Calculated properties

CdGeO3 (C2/c) / r2SCAN+rVV10 / shear modulus μ 41 GPa / elastic modulus (E) 111 GPa
Sn2Cu2Ba (No. 12) / r2SCAN+rVV10 / D_calc 6.98 g/cm3 / formation energy ΔEcp relative to the most competing phases 34 meV per atom / cohesive energy per atom 3.89 eV/atom / DOS at EF 0.43 per eV per atom
Ga2Fe6C (No. 123) / r2SCAN, for the best-conducting or the mean polarisation (remark: above a zero of ε1 at 0.39 eV that is too damped to count) / first plasmon energy Ep (best-conducting or mean polarisation) 18.01 eV
Fe6Ga5 (C2/m), (20-1) surface / r²SCAN / work function 4.2 eV
SnMgCu2Te4 (No. 121) / r2SCAN+rVV10 / D_calc 5.49 g/cm3 / formation energy ΔEcp relative to the most competing phases 28 meV per atom / cohesive energy per atom 3.30 eV/atom
Bi24V2O41 (P222) / GGA-PBEsol / atomic volume 16 Å³/atom
Sc3As2 (No. 62) / r²SCAN / E_f -1.3 eV/atom
Al3InAs4 (No. 215) / G₀W₀@r2SCAN (with r2SCAN's spin-orbit coupling added) / calculated Eg^dir (G0W0+SOC) 2.35 eV / calculated minimum direct gap minus fundamental gap from G0W0 with spin-orbit coupling 0.00 eV
MgZn3S4 (P-43m) / HSE / calculated min. direct gap 3.58 eV [measured: Zn0.75Mg0.25S (alloy, P63mc): band gap 3.95 eV (film, 300 K, optical transmission)]
In2ZnSe4 (No. 82) / r²SCAN / atomic volume 27 Å³/atom [measured: volume 26.60 Å³/atom (diffraction)]
tetragonal TiPbO3 (No. 99) / r²SCAN / E_f -2.5 eV/atom [measured: formation enthalpy -1198.7 kJ/mol (macedonite, 298.15 K)]
GeAs4Se4 (No. 164) / r2SCAN+D4 / shear modulus μ 25 GPa / elastic modulus (E) 62 GPa